DFT results

| Compound | Symmetry | Method | Result | experiment |
|---|---|---|---|---|
| K₂TeAt₄ | I4/mmm | r²SCAN+rVV10 | E_form -0.83 eV atom⁻¹ | - |
| Li2Pd(OH)6 | P-3 | r²SCAN+rVV10 | m_h (∥ ab) 5.3 m_e; m_h* along c 2.1 m_e | - |
| La₂Rh₂Si | C2/c | r²SCAN | interband contribution to ε_2 at 0.5 eV 48; interband contribution to ε_2 at 0.75 eV 44; interband contribution to ε_2 at 1 eV 39; interband contribution to ε_2 at 1.25 eV 29; interband contribution to ε_2 at 1.5 eV 24; interband contribution to ε_2 at 2 eV 20 | - |
| Y₂ZrRu | Imm2 | r²SCAN | DOS at the Fermi level 0.83 per eV per atom | - |
| RhPt₃Bi₄ | P2/m | r²SCAN | interband contribution to ε_2 at 0.5 eV 52; interband contribution to ε_2 at 0.75 eV 53; interband contribution to ε_2 at 1 eV 48; interband contribution to ε_2 at 1.25 eV 38; interband contribution to ε_2 at 1.5 eV 33; interband contribution to ε_2 at 2 eV 18 | - |
| LaPd₂Al₃ | P6/mmm | r²SCAN | average volume per atom 18.6 Å³/atom | volume 18.51 Å³/atom (diffraction) |
| PdCrGeO₆ | P4₂nm | r²SCAN | m_h (∥ ab) 9.7 m_e; m_h* along c 16 m_e | - |
| Hf₂TiNbO | P4/mmm | r²SCAN | ω_p 4.35 eV; Fermi-surface rms average of v_F 4.03 ×10⁵ m/s; ρ_0λ product 11.4 ×10⁻¹⁶ Ω m²; minimum plasma energy ħω_p 4.32 eV; largest principal plasma frequency 4.37 eV; product of resistivity and electron mean free path along the most favourable axis 11.1 ×10⁻¹⁶ Ω m² | - |
| Sr2Rh4PtB4 | Fmmm | r²SCAN | absolute value of the nuclear quadrupole coupling constant of boron 0.596 MHz; max. NQR freq. (B) 0.313 MHz | - |
| Rh3Pb2S2 | R-3m | r²SCAN | real part of the relative permittivity at 633 nm -1.2; imaginary part of the dielectric function at 633 nm 15 | - |
| Mg2VIr3 | Cmmm | r²SCAN | average volume per atom 14.3 Å³/atom | - |
| K3Re2NCl10 | I4/mmm | r²SCAN+rVV10 | m_h (∥ ab) 6.0 m_e; m_h* along c 23 m_e | - |
| Ag3Au2Ga | Pmm2 | r²SCAN | V_zz at the Ga nucleus 1.84 ×10²¹ V/m²; EFG asymmetry parameter η at the Ga site 0.17; absolute value of the nuclear quadrupole coupling constant of gallium 7.61 MHz; max. NQR freq. (Ga) 3.82 MHz | - |
| Ba₃Cu₂Sc₂O₅S₂ | I4/mmm | r²SCAN | m_h (∥ ab) 0.90 m_e | - |
| La2IrAgC | P4/mmm | r²SCAN | E_form -0.52 eV atom⁻¹ | - |
| K₃Sm₂YSe₆ | C2/m | r²SCAN+rVV10 | average volume per atom 29.3 Å³/atom | - |